DFT results

## trigonal WV₃S₄Te₄ (P3m1, No. 156), I_Te center (site 3 of 4), I doping level: 6.25%
HSE results
total magnetization of the cell: 12.56 μ_B
maximum local spin moment: 1.501 μ_B

## alpha-NaS
MACE-MPA-0+D3(BJ) (machine-learned potential) results
volume: 22 Å³ per atom
lab value: NaS (R-3m): volume = 26.23 Å³/atom (diffraction)

## D019 Mg₀.₂₅Cd₀.₇₅, (0001) facet, 5.1-Å-thick slab
PET-OMat-S (machine-learned potential) results
γ_surf: 0.4 J/m^2

## LuOs2Si2 (I4/mmm), (100) surface, 8.2 Å film
GGA-PBEsol results
electron work function: 4.7 eV

## Sn4Ge3C (P-43m)
SevenNet-l3i5 (machine-learned potential) results
enthalpy of formation: 0.3 eV atom⁻¹

## trigonal Ga₄Al₂P₃As₃ (P3m1, No. 156), Al_P⁰ center (site 3 of 3), periodic cell with 36 atoms
r²SCAN results
avg. 1NN radial relaxation around the defect (+ outward, − inward): 0.123 angstrom
maximum host-atom displacement: 0.205 angstrom

## cubic Laves phase ZrV₂, Ru_V center, 1 in every 16 substituted
optB88-vdW results
remark: doubtful: it includes the strain energy of another functional's geometry
substitution energy E_sub: -2.0 eV

## monoclinic InSbSeTe₂ (Pm, No. 6)
PET-MAD-S 1.6+D3(BJ) (machine-learned potential) results
bulk elastic modulus: 32 GPa

## monoclinic In₆P₃Sb₂As (Cm, No. 8), (010) facet, 13.0-Å-thick slab
SevenNet-0 (machine-learned potential) results
γ_surf: 0.3 J/m^2

## tetragonal Zr₂HfGeO₈ (I4̄, No. 82), N_O center (3-fold site), 1 in every 16 substituted
MACE-MPA-0 (machine-learned potential) results
substitution energy E_sub: 5.2 eV

## B3 MgO, (110) facet, 6.4-Å-thick slab
r²SCAN+rVV10 results
valence band maximum below the vacuum level: 5.8 eV
lab value: MgO (Fm-3m): ionisation energy = 6.7 eV (MIES)

## PaC2 (I4/mmm), (001) surface, 9.1 Å film
MACE-MPA-0 (machine-learned potential) results
γ_surf: 1.9 J/m^2

## orthorhombic ordered Cs₀.₇₅Rb₀.₂₅Cl (Cmmm, No. 65), Clᵢ⁰ center, vs. pure elements, 32 atoms/cell
GGA-PBE results
defect formation energy: 1.0 eV

## rhombohedral GaAlO₃ (R32, No. 155), V_Al⁰ center, periodic cell with 40 atoms
r²SCAN results
calculated maximum gap around the Fermi energy: 4.154 eV
calculated E_LUMO − E_HOMO: 0.160 eV
lab value: GaAlO3 (alloy, R-3c): band gap = 6.45 eV (film, XPS energy-loss onset)

## orthorhombic RhCuF₈ (Imm2, No. 44)
HSE results
maximum local spin moment: 0.992 μ_B

## cubic Al₁₂AgAu₃ (Im3̄m, No. 229)
MACE-MPA-0 (machine-learned potential) results
enthalpy of formation: -0.1 eV atom⁻¹